When CsMgF3 (Pm-3m) is calculated with a hybrid's calculation of manganese's light (HSE06 ΔSCF on r²SCAN+U's structure, scaled to measurement), the energy of Mn²⁺'s emission is 2.33 eV.
We ran a hybrid's calculation of manganese's light (HSE06 ΔSCF on r²SCAN+U's structure, scaled to measurement) on Rb3Mg4Au3Sb2O12 (C2/m, No. 12) and found that its energy of Mn²⁺'s emission is 1.61 eV.
We ran a hybrid's calculation of manganese's light (HSE06 ΔSCF on r²SCAN+U's structure, scaled to measurement) on ilmenite-type ZnTiO3 (R-3, No. 148) (ion: Mn2+) and found that its energy of Mn²⁺'s emission is 1.75 eV.
We ran a hybrid's calculation of manganese's light (HSE06 ΔSCF on r²SCAN+U's structure, scaled to measurement) on Mg3ZnO4 (Pm-3m) and found that its energy of Mn²⁺'s emission is 1.74 eV.
When MgBe2F6 (I4/mmm) is calculated with a hybrid's calculation of manganese's light (HSE06 ΔSCF on r²SCAN+U's structure, scaled to measurement), the energy of Mn²⁺'s emission is 2.48 eV.
When BaCaCdGa2GeO8 (P3, No. 143) is calculated with a hybrid's calculation of manganese's light (HSE06 ΔSCF on r²SCAN+U's structure, scaled to measurement), the energy of Mn²⁺'s emission is 2.25 eV.
When AgMgPS4 (Pna2_1, No. 33) is calculated with a hybrid's calculation of manganese's light (HSE06 ΔSCF on r²SCAN+U's structure, scaled to measurement) (remark: relaxed in a mixed state, so perhaps too high), the energy of Mn²⁺'s emission is 1.4 eV.
We ran a hybrid's calculation of manganese's light (HSE06 ΔSCF on r²SCAN+U's structure, scaled to measurement) on Sr2CaF6 (I4/mmm, No. 139) and found that its energy of Mn²⁺'s emission is 2.42 eV.
When SrCa2F6 (I4/mmm) is calculated with a hybrid's calculation of manganese's light (HSE06 ΔSCF on r²SCAN+U's structure, scaled to measurement), the energy of Mn²⁺'s emission is 2.41 eV.
When CaLaScHfO6 (P21) is calculated with a hybrid's calculation of manganese's light (HSE06 ΔSCF on r²SCAN+U's structure, scaled to measurement), the energy of Mn²⁺'s emission is 1.96 eV.
When monoclinic double perovskite La2MgHfO6 is calculated with a hybrid's calculation of manganese's light (HSE06 ΔSCF on r²SCAN+U's structure, scaled to measurement), the energy of Mn²⁺'s emission is 1.58 eV.
When Ca3Zn3Te2O12 garnet (ion: Mn2+, site: Ca) is calculated with a hybrid's calculation of manganese's light (HSE06 ΔSCF on r²SCAN+U's structure, scaled to measurement), the energy of Mn²⁺'s emission is 2.04 eV.